First-principles data

Compound  Symmetry  Case  Theory  Result  lab value
Ga₇BAs₄Sb₄  Amm2  selenium incorporated on the arsenic sublattice (site 1 of 3), 1/8 substitution  r²SCAN  a 4.126 Å; unit cell dimension b 8.231 Å; length of lattice vector c 23.19 Å; ⟨dNN⟩ (dopant site, 4-fold coordination) 2.587 Å; relative change in volume per atom 1.317 %  -
NbAlSc₂O₇  Cm  -  HSE  a 6.354 Å; unit cell dimension b 8.888 Å; length of lattice vector c 5.156 Å; crystal density 3.734 g/cc; nearest-neighbor distance averaged over all atoms 1.856 Å; β (conventional cell) 100.6 °  -
SnIn₃Cu₈  P3m1  -  r²SCAN  a 5.033 Å; length of lattice vector c 8.118 Å  -
Bi₂Se₃O₁₀  C2/c  -  GGA-PBEsol  a 15.90 Å; unit cell dimension b 7.541 Å; length of lattice vector c 7.994 Å; β (conventional cell) 112.3 °  b = 7.438 Å (single crystal, 173 K, single-crystal X-ray diffraction, on the paper's own axes)
SnCu₃  P6₃/mmc  gold incorporated on the tin sublattice, x_Au = 25%  r²SCAN  a 5.431 Å; length of lattice vector c 4.305 Å; ⟨dNN⟩ (dopant site, 12-fold coordination) 2.706 Å; relative change in volume per atom -2.136 %  -
VNi  Pnma  Au substituting for Ni (11-fold site), 1 in 16  r²SCAN  a 9.635 Å; unit cell dimension b 3.958 Å; length of lattice vector c 5.035 Å; ⟨dNN⟩ (dopant site, 11-fold coordination) 2.639 Å; relative change in volume per atom 2.120 %  -
Ga₄Ca  I4/mmm  -  r²SCAN  a 4.318 Å  a = 4.365, c = 10.65 Å (BaAl4 type)
Fe3Sn  P63/mmc  -  GGA-PBEsol  a 5.353 Å; length of lattice vector c 4.255 Å  a = 5.463, c = 4.355 Å (powder X-ray diffraction)
BaTeI  C2/m  selenium incorporated on the iodine sublattice, 1/10 substitution  r²SCAN  a 8.256 Å; unit cell dimension b 16.44 Å; length of lattice vector c 4.857 Å; ⟨dNN⟩ (dopant site, 4-fold coordination) 3.158 Å; relative change in volume per atom -0.822 %  -
Fr2TlAlF6  Fm-3m  -  HSE  a 9.224 Å; crystal density 6.697 g/cc; nearest-neighbor distance averaged over all atoms 2.218 Å; separation of the closest pair of atoms 1.829 Å  -
Ga2TeSe  P63mc  Sb substituting for Te, under +0.8% of biaxial strain in the (0001) plane, 12.5% Sb  rev-vdW-DF2  a 3.987 Å; length of lattice vector c 16.26 Å; ⟨dNN⟩ (dopant site, 3-fold coordination) 2.637 Å; relative change in volume per atom -0.768 %  -
AlCu₆Y₂  P-3m1  -  r²SCAN  a 5.384 Å; length of lattice vector c 5.703 Å; crystal density 6.798 g/cc; nearest-neighbor distance averaged over all atoms 2.566 Å; separation of the closest pair of atoms 2.459 Å  -
Al₃Ga₄P₇  R3  germanium incorporated on the phosphorus sublattice (site 3 of 3), 1/21 substitution  r²SCAN  a 10.25 Å; length of lattice vector c 9.477 Å; ⟨dNN⟩ (dopant site, 4-fold coordination) 2.406 Å; relative change in volume per atom 0.655 %  -
AuPtW  P4/nmm  -  r²SCAN  a 2.793 Å; length of lattice vector c 12.49 Å; crystal density 19.63 g/cc; nearest-neighbor distance averaged over all atoms 2.737 Å; average distance d_avg from Au to the 12 nearest atoms 2.908 Å  -
Sn₄Sr  Cmcm  -  r²SCAN  a 4.555 Å; unit cell dimension b 17.72 Å; length of lattice vector c 7.197 Å; crystal density 6.430 g/cc; nearest-neighbor distance averaged over all atoms 3.172 Å; separation of the closest pair of atoms 2.904 Å  a = 4.581, b = 17.315, c = 7.024 Å (orthorhombic Cmcm, 100 K, single crystal XRD, on the paper's own axes)
HfIrRh2  P4/mmm  Co substituting for Rh, 1 in 16  r²SCAN  a 3.920 Å; length of lattice vector c 3.921 Å; ⟨dNN⟩ (dopant site, 12-fold coordination) 2.759 Å; relative change in volume per atom -0.336 %  -
AlB2-type ZrB2  P6/mmm  Na substituting for Zr, 5.56% Na  r²SCAN  a 3.166 Å; length of lattice vector c 3.559 Å; ⟨dNN⟩ (dopant site, 12-fold coordination) 2.556 Å; relative change in volume per atom 0.111 %  -
Mo₂C  P-31m  phosphorus incorporated on the carbon sublattice (site 2 of 2), 1/9 substitution  r²SCAN  a 5.281 Å; length of lattice vector c 4.779 Å; ⟨dNN⟩ (dopant site, 6-fold coordination) 2.294 Å; relative change in volume per atom 3.110 %  -
VHfS₂Te₂  P2/m  -  r2SCAN+D3(BJ)  a 6.276 Å; unit cell dimension b 3.569 Å; length of lattice vector c 6.480 Å  -
1T-ZrTe2  P-3m1  Y substituting for Zr, 1 in 9  r2SCAN+D3(BJ)  a 4.020 Å; length of lattice vector c 6.700 Å; ⟨dNN⟩ (dopant site, 6-fold coordination) 3.019 Å; relative change in volume per atom 1.617 %  -
MnRb₂Cl₆  Fm-3m  iodine incorporated on the chlorine sublattice, 1/24 substitution  r²SCAN  a 9.993 Å; average distance from the dopant site to its nearest neighbor 2.671 Å; relative change in volume per atom 2.713 %  -
1T-VS2  P-3m1  Te substituting for V, 1 in 9  rVV10  a 3.352 Å; length of lattice vector c 5.746 Å; ⟨dNN⟩ (dopant site, 6-fold coordination) 2.547 Å; relative change in volume per atom 5.392 %  -
LiSc2BiO6  R3  -  HSE  a 5.360 Å; length of lattice vector c 14.56 Å  -
MgHg2Te3  Cm  -  r²SCAN  a 7.991 Å; unit cell dimension b 13.83 Å; length of lattice vector c 7.585 Å  -